Calculated properties

Calculations on Sb_S (site 2 of 2) in ordered SnS₁.₅Se₀.₅ (C2) (1 out of 18) with PET-OMat-S (machine-learned potential) yield an energy of substitution of 1.37 eV.
With DFT-LDA, we obtain for ZrPtGe(0 0 1) surface (Pnma) (11.5 Å thick layer) a D(E) averaged from about 0.2 eV below to about 0.2 eV above EF of 0.560 states/eV per atom.
With r2SCAN+SOC, we obtain for Cu₂SnS₃(0 1 0) surface (Imm2) (22.8 Å thick layer) a D(E) averaged from about 0.2 eV below to about 0.2 eV above EF of 0.036 states/eV per atom.
Calculations on Zn_Hf in HfS₃ (P2₁/m) (1 out of 12) with r2SCANh yield a calculated max. energy gap near EF of 1.142 eV. In the lab, undoped HfS3 (monoclinic P2_1/m, P21/m) shows a band gap of 2.45 eV (single crystal, UV-VIS absorption).
Calculations on Ga_In in ZrPdIn₂ (P4/mmm) (1 out of 16) with HSE yield a D(E) averaged from about 0.4 eV below to about 0.4 eV above EF of 0.351 states/eV per atom.
Calculations on Si substituting for C in Mo5Ge3C (P63/mcm) (1 in 4) with HSE yield a D(E) averaged from about 0.4 eV below to about 0.4 eV above EF of 0.571 states/eV per atom.
Calculations on Rh_Ti in gamma TiAl (dopant: Rh, 12.5%) with HSE yield a D(E) averaged from about 0.4 eV below to about 0.4 eV above EF of 0.571 states/eV per atom.
Calculations on Fe_Si (site 1 of 2) in keatite (SiO₂) (1 out of 12) with r²SCAN (remark: doubtful) yield a length of lattice vector a of 7.508 Å, a c-axis lattice parameter of 9.164 Å and a relative variation of the volume per atom of 3.211 %.
With SevenNet-l3i5 (machine-learned potential), we obtain for BeZn₃SeTe₃(0 1 0) surface (Cm) (10.3 Å thick layer) a surface energy σ of 0.21 J/m².
Calculations on K₂NbCl₆(0001) surface (P3̄m1) (11.3 Å thick layer) with GGA-PBEsol yield a calculated energy band gap of 0.00 eV.
Calculations on Ti₂RuB₂(1 0 0) surface (P4/mbm) (8.7 Å thick layer) with mBEEF yield an electron work function of 3.89 eV.
With DFT-LDA, we obtain for Pb_Sb in Y₆FeSb₂ (P6̄2m) (1 out of 6) a D(E) averaged from about 0.4 eV below to about 0.4 eV above EF of 1.107 states/eV per atom, a net spin magnetization integrated over the cell of 0.003 μB and a max. atomic spin moment ms of 0.003 μB.